DFT results

Ca2NiO4 (#227) by N12 => magnetic moment 0.6 μ_B/atom
InGa5Se5S (#8), 2D form, thickness of 2 layers by rVV10 => electron effective mass 0.14 m₀
Ti4FeRh (#123) by GGA-PBEsol => electronic density of states near the Fermi level (within about 0.2 eV) 0.814 states/eV per atom
Mo3Co3Al2 (10-10) surface (#155), 6.0 Å slab by HSE06 (remark: doubtful: it includes the strain energy of another functional's geometry) => surface formation energy 2.4 J m⁻²
Ca2MgCu4 (#140) by r²SCAN => a-axis length 7.515 Å, unit-cell parameter c 10.15 Å
MgTi4N5 (010) surface (#71), 8.4 Å slab by EV93 => E_vac − EF 2.2 eV
CuInS2 (Pna21), (010) surface, 15.5 Å film by r²SCAN => calculated lowest direct bandgap 0.745 eV; vs measured: bulk CuInS2 (I-42d): band gap 1.5 eV (optical absorption and thermoreflectance)
CdO (#225), germanium-for-cadmium substitution, 1/16 substitution by GGA-PBEsol => energy of substitution -0.5 eV
Rb2ZrBr6 (Fm-3m) by HISS => calculated band gap 4.4 eV
Ca2CuGa3Al4 (#115), neutral vacant gallium site (5-fold site), vs. pure elements, 30 atoms/cell by N12 (remark: doubtful: it includes the strain energy of another functional's geometry) => formation enthalpy 1.7 eV
Ti3Ru8Al5 (#107), neutral vacant ruthenium site (site 4 of 4), vs. pure elements, 32 atoms/cell by r2SCAN+rVV10 (remark: doubtful: it includes the strain energy of another functional's geometry) => formation enthalpy 2.2 eV
Y2GaSi2 (#127), copper-for-gallium substitution, 1/6 substitution by GGA-PBEsol => electronic density of states near the Fermi level (within about 0.4 eV) 0.346 states/eV per atom
YFe4As2 (P42/mnm) by GGA-PBEsol => enthalpy of formation -0.5 eV/atom
Mn2Rh3Ge (#164) by MACE-MPA-0 (machine-learned potential) => Hill-averaged shear modulus GH 65.81 GPa, E_Hill 178.5 GPa, elastic constant C11 314.8 GPa, elastic constant C12 167.5 GPa, elastic constant C13 140.4 GPa, elastic constant C33 337.3 GPa
LaIr2GeSi (I4mm), neutral Ir-on-Si antisite, 25-atom cell, from the pure elements by r²SCAN => formation enthalpy 1.8 eV
TaW7 (#166), neutral boron interstitial defect, in the tungsten-rich limit, using a cell of 32 atoms by r²SCAN => formation enthalpy 2.1 eV
GeO2 (001) surface (#62), 12.2 Å slab by r2SCAN+rVV10 => electron affinity (EA) 6.5 eV
TaPd9Zn2 (#123), neutral vacant palladium site (site 1 of 4), vs. pure elements, 48 atoms/cell by BEEF-vdW (remark: doubtful: it includes the strain energy of another functional's geometry) => formation enthalpy 1.5 eV
Pr2CuO4 (100) surface (#139), 3.9 Å slab by GGA-PBEsol => magnetic moment 0.4 μ_B/atom
TaW5Mo6 (Immm) by GGA-PBEsol => compression modulus 293 GPa
TaMoO4 (110) surface (#109), 9.7 Å slab by GGA-PBEsol => E_vac − EF 5.0 eV
Mg6LaSc (#123) by HSE06 => electronic density of states near the Fermi level (within about 0.4 eV) 0.435 states/eV per atom
Mg3Zr (#194), neutral vacant magnesium site, in the zirconium-rich limit, using a cell of 24 atoms by BEEF-vdW (remark: doubtful: it includes the strain energy of another functional's geometry) => formation enthalpy 2.0 eV
Sr4Ca3 (110) surface (#139), 9.7 Å slab by r2SCAN+SOC (remark: doubtful: it includes the strain energy of another functional's geometry) => surface formation energy 0.4 J m⁻²
anatase-type SnO2 (I41/amd), neutral Sn vacancy, 30-atom cell by r²SCAN => mean radial shift ⟨Δr⟩ of the defect's first neighbours (negative if inward) 0.203 Å, displacement d_max of the most displaced host atom 0.536 Å
ordered Ge0.375Si0.625 (#121), neutral vacant silicon site (next to 3 Ge and 1 Si), 64-site supercell by GGA-PBEsol (remark: doubtful) => net spin magnetic moment per cell 0.179 μ_B, largest atomic spin magnetic moment 0.025 μ_B
V5MnRu4 (#123) by HSE12s => electronic density of states near the Fermi level (within about 0.2 eV) 0.992 states/eV per atom
BaRhZn2 (11-20) surface (#160), 6.5 Å slab by GGA-PBEsol => electronic density of states near the Fermi level (within about 0.2 eV) 0.453 states/eV per atom
ordered Rb0.5Li0.5Cl (100) surface (#129), 7.1 Å slab by GGA-PBEsol => electron affinity (EA) 1.5 eV
Bi2InS4I (010) surface (#12), 3.9 Å slab by LDA (remark: doubtful: it includes the strain energy of another functional's geometry) => surface formation energy 0.4 J m⁻²
Na2PtI6 (#148) by rev-vdW-DF2 (remark: without LO-TO splitting) => ω_max(Γ) 173 cm-1
Cs2AgCl3 (Pnma) by HSEsol => calculated widest DOS gap near the Fermi level EF 4.333 eV, calculated energy separation between the highest filled and lowest empty states 4.333 eV